We ran optB88-vdW on InGa3P2Sb2 (space group P3m1) (+3% biaxial strain in the (0001) plane) and found that its density of states N(E) averaged over approximately EF ± 0.2 eV is 0.056 states/eV per atom.
When PtMoTe4 (space group P-6m2) is calculated with hybrid DFT (HSE06), the calculated bandgap is 0.00 eV.
We ran SCAN on hexagonal cadmium telluride (uniaxial strain ∥ [0001]: +1%) and found that its E_strain is 0.630 meV per atom and its uniaxial stress (tension positive) is 0.617 GPa.
We ran hybrid DFT (HSE06) on BiPb₂Sr (space group #123) (+1.6% (110) biaxial strain) and found that its Fermi-surface average of vF is 7.015 10⁵ m/s, its E_strain is 2.783 meV per atom and its avg. in-plane stress (+ = tension) is 1.069 GPa.
When Al₂HfMn₃ (space group #123) (applied [100]–[001] shear of +3.6%) is calculated with AM05, the magnetic moment per atom is 1.22 μB per atom.
When MnIr2 (space group Cmmm) is calculated with DFT (LDA), the magnetic moment per atom is 0.16 μB per atom.
We ran DFT (r2SCAN) on AgF₆NaPt (space group #149) (remark: without LO-TO splitting) and found that its ω_max(Γ) is 569 1/cm.
We ran PET-OMat-S (machine-learned potential) on Al₂GaIn₃N₆ (space group #12) and found that its bulk modulus B is 189 GPa.
We ran hybrid DFT (HSE06) on CoFePbTa (space group #216) and found that its cell volume per atom is 15.5 Å^3/atom.
When zircon lutetium orthovanadate is calculated with r2SCAN+rVV10, the calculated bandgap is 3.32 eV. Measurements on it find a band gap of 3.76 eV (optical absorption).
We ran hybrid DFT (HSE06) on CsBrF6 (space group R-3m) (remark: doubtful: two programs disagree under PBEsol) and found that its lowest ω_opt(Γ) (< 0 if imaginary) is 13.23 1/cm.
We ran DFT-PBEsol on Ga4Al2N4SbP (space group Cm) (+3% biaxial strain in the (100) plane, other dimensions held) (remark: without LO-TO splitting) and found that its ω_max(Γ) is 584 1/cm.
When F₆SnSr (space group #149) (applied [11-20]–[1-100] shear of +1.8%) is calculated with DFT (r2SCAN), the static k value is 6.0.
We ran DFT (r2SCAN) on wurtzite-stannite Cu₂MgSe₄Si (applied [010]–[100] shear of +6.75%) (remark: doubtful) and found that its static k value is 9.1.
We ran LDA (VWN) on Au₂InPd (space group #119) and found that its calculated bandgap is 0.00 eV.
When LuHfZr2N (space group P4/mmm) is calculated with optB88-vdW (remark: doubtful: it includes the strain energy of another functional's geometry), the formation energy per atom is -0.73 eV/atom.
When 4H-ZnS (space group P63mc) (+0.5% uniaxial strain along [0001]) is calculated with DFT-PBEsol, the E_strain is 0.062 meV per atom and the uniaxial stress (tension positive) is 0.621 GPa.
We ran optB88-vdW on LaIr3Pt2 (space group P6/mmm) (on the lattice of LaIr3Ni2) and found that its calculated bandgap is 0.00 eV.
When C₅Si₄Ti (space group #156) is calculated with DFT (r2SCAN), the cell volume per atom is 10.9 Å^3/atom.
When InPdZr (space group #194) is calculated with DFT-PBEsol, the cell volume per atom is 18.5 Å^3/atom.
When AsBr₂ClSr₃ (space group #123) is calculated with HSEsol (remark: without LO-TO splitting), the ω_max(Γ) is 171 1/cm.
When In2GaAlSb4 (space group P-4m2) is calculated with SCAN0, the calculated Eg (direct) is 1.445 eV.
When La2Zn2GeSn (space group Amm2) is calculated with optB88-vdW, the density of states N(E) averaged over approximately EF ± 0.4 eV is 0.637 states/eV per atom.
We ran DFT (r2SCAN) on Cd2Zn3S5 (space group R3m) and found that its length of lattice vector a is 3.929 angstrom, its unit cell dimension c is 48.89 angstrom, its theoretical density is 4.430 g/cm^3 and its ⟨dNN⟩ is 2.385 angstrom.
We ran DFT-PBEsol on Cs₃Po₂TaTe₂ (space group #42) and found that its hole effective mass (harmonic mean over directions) is 0.921 mₑ.
We ran DFT-PBEsol on AgAlSiS4 (space group I-4) and found that its calculated bandgap is 2.76 eV.
When NbTiVW (space group #216) (-0.75% (001) biaxial strain) is calculated with r2SCAN+rVV10, the cell volume per atom is 15.7 Å^3/atom.
We ran LAK on HfRu₃Sc₂Si₃ (space group #38) and found that its cell volume per atom is 15.8 Å^3/atom.
We ran DFT-PBEsol on BaMgGa3 (space group I-4m2) and found that its c33 is 77.85 GPa, its c44 is 45.53 GPa, its Voigt-Reuss-Hill Poisson ratio ν_VRH is 0.218, its longitudinal wave velocity of the polycrystalline aggregate is 4.139 km s⁻¹, its transverse wave speed cT in a polycrystalline solid is 2.486 km s⁻¹ and its Debye temperature from elastic constants is 287.8 K.
We ran hybrid DFT (HSE06) on InNSc₂Y (space group #123) (uniaxial strain ∥ [110]: -0.75%) and found that its calculated bandgap is 0.00 eV.
When Y2Co2RhSn (space group C2/m) is calculated with PET-OMat-S (machine-learned potential), the lowest ω_opt(Γ) (< 0 if imaginary) is 35.87 1/cm.
When tetragonal barium metaplumbate (space group #140) (-1% (100) biaxial strain) is calculated with DFT (r2SCAN), the unit cell dimension c is 8.620 angstrom, the theoretical density is 8.367 g/cm^3, the ⟨dNN⟩ is 2.276 angstrom, the shortest Ba nearest-neighbour distance is 2.762 angstrom, the longest Ba–X distance (X = first-shell neighbor) is 3.034 angstrom and the strain perpendicular to the (100) plane is 0.868 %. When unstrained BaPbO3 (perovskite, Pm-3m) is measured, the density is 8.3 g/cm³.